Calculations on As1 In4 P1 Sb2 (Pmm2) (under 1.5 GPa) with r2SCAN (remark: without LO-TO splitting) yield a maximum zone-center phonon frequency (no LO-TO splitting) of 292 1/cm. With HSE06, we obtain for O3 Pt1 Sr1 (Imma) (+2% biaxial strain parallel to (100), zero out-of-plane strain) (remark: without LO-TO splitting) a maximum zone-center phonon frequency (no LO-TO splitting) of 658 1/cm. Calculations on Br6 K3 Lu1 (R3) with HISS+SOC yield a calculated direct band gap of 6.155 eV. Calculations on Ca1 Co2 O6 (P-31m) (+2.25% [11-20] uniaxial strain) with PBEsol+SOC yield a net magnetization of 0.4 Bohr magnetons per atom. With SevenNet-l3i5 (machine-learned potential), we obtain for F2 Lu2 O1 Se1 (R-3m) a ΔEf of -3.4 eV per atom. Calculations on Na2YAuI5Br (P1) with HSE06 yield a min. optical phonon freq. at Γ (imag. as negative) of 25.72 1/cm. Calculations on Ca1 Cu1 Ir1 La1 (Amm2) with MACE-MPA-0 (machine-learned potential) yield a volume of 24 Å3/atom. Calculations on tetragonal rutile tin dioxide with r2SCAN yield a calculated energy band gap of 1.7 eV. Experiment gives it a band gap of 3.8 eV (rutile, powder, UV-vis-NIR diffuse reflectance).